Calculated properties

PBE gives spinel Co<sub>3</sub>S<sub>4</sub> a formation energy per atom of -0.44 eV atom⁻¹. Measurements on it find a formation enthalpy of -360 kJ/mol (298 K, thermochemical tables).
r²SCAN gives Ta<sub>3</sub>Si<sub>5</sub> (No. 47) a formation energy per atom of -0.21 eV atom⁻¹.
PBE gives a sheet of Al2SeS a formation energy per atom of -0.79 eV atom⁻¹.
SevenNet-l3i5 (machine-learned potential) predicts that Cd<sub>2</sub>HfO<sub>4</sub> (No. 55) has a formation energy per atom of -2.08 eV atom⁻¹.
PBE+D3(BJ) predicts that CuInAsCl (No. 160) has a formation energy per atom of -0.07 eV atom⁻¹.
MACE-MPA-0 (machine-learned potential) predicts that Pd<sub>2</sub>Ge (No. 194) has a formation energy per atom of -0.42 eV atom⁻¹.
r²SCAN+rVV10 gives TiGaCl<sub>6</sub> (No. 146) a formation energy per atom of -1.67 eV atom⁻¹.
LAK predicts that MoWSSe3 (P3m1) (remark: doubtful: it includes the strain energy of another functional's geometry) has a formation energy per atom of -0.62 eV atom⁻¹.